crystal & symmetry & theory & V/N [A^3/atom] & lab value \\
\hline
BaAgSi & P6$_3$/mmc, no. 194 & PET-OMAD-S (machine-learned potential) & 27.0 & - \\
Na$_3$MoO$_3$F$_3$ & R3, no. 146 & r²SCAN & 13.0 & volume 13.31 Å³/atom (diffraction) \\
zircon-type LuVO$_4$ & I4$_1$/amd, no. 141 & TPSS & 12.6 & volume 12.80 Å³/atom (298 K, diffraction) \\
Cs$_2$PdH$_2$ & Pnnm, no. 58 & PET-OMat-S+D3(BJ) (machine-learned potential) & 31.8 & - \\
TiIrGe & Pnma, no. 62 & PET-MAD-S 1.6 (machine-learned potential) & 15.2 & - \\
Ba$_4$SrMg$_3$Si$_4$ & Pm, no. 6 & r²SCAN & 30.1 & - \\
SrRu$_2$SiP & I4mm, no. 107 & PET-MAD-S 1.6 (machine-learned potential) & 18.4 & - \\
Cs$_2$TeCl$_4$Br$_2$ & I4/mmm, no. 139 & r²SCAN & 34.5 & - \\